First-principles data

| Crystal | Symmetry | expt. | Method | Theoretical band gap [eV] |
|---|---|---|---|---|
| monoclinic CdLi6Ge3Te2Se4S4 | C2 | - | DFT-HSE06 | 2.78 |
| triclinic Sn3GaMnAg7Te4Se8 | P1 | - | DFT-HSE06 | 1.04 |
| orthorhombic RaGe4O9 | Pna21 | - | DFT-r2SCAN | 3.74 |
| tetragonal sodium mercury telluride Na8HgTe4 | P4/mmm | - | DFT-HSE06 | 1.71 |
| hexagonal ordered WSe1.5S0.5 | P63/mmc | - | DFT-HSE06 | 1.49 |
| tetragonal yttrium orthovanadate (YVO4) | I41/amd | optical gap = 3.7 eV (powder, 295 K, inflection point of the photoluminescence excitation edge) | G0W0 with spin-orbit coupling | 5.20 |
| triclinic thallium yttrium uranium chloride Tl4Y7UCl28 | P1 | - | DFT-HSE06 | 2.54 |
| orthorhombic calcium orthovanadate (Ca3V2O8) | Fddd | Ca3V2O8 (R3c): optical gap = 3.5 eV (fundamental absorption boundary, optical absorption) | DFT-HSE06 | 4.88 |
| CdZrSn5O13 | C2/m | - | DFT-HSE06 | 2.94 |
| monoclinic Sn3O2F2 | P21/c | - | r2SCAN+rVV10 | 0.96 |
| orthorhombic radium mercury antimonide Ra5Hg3Sb | Cmmm | - | r2SCAN+rVV10 | 0.00 |
| orthorhombic zinc beryllium oxide ZnBeO2 | Pna21 | - | DFT-HSE06 | 4.78 |
| 2H-silicon carbide | P63mc | band gap = 3.2 eV (2H) | GW (G0W0 from r2SCAN) | 3.51 |
| hexagonal calcium sulfite (CaSO3) | P63 | - | DFT-HSE06 | 4.12 |
| triclinic Mo12ZrLu6EuO48 | P1 | - | PBE0 | 1.85 |
| orthorhombic GdSrO2F | Pnma | - | DFT-HSE06 | 4.79 |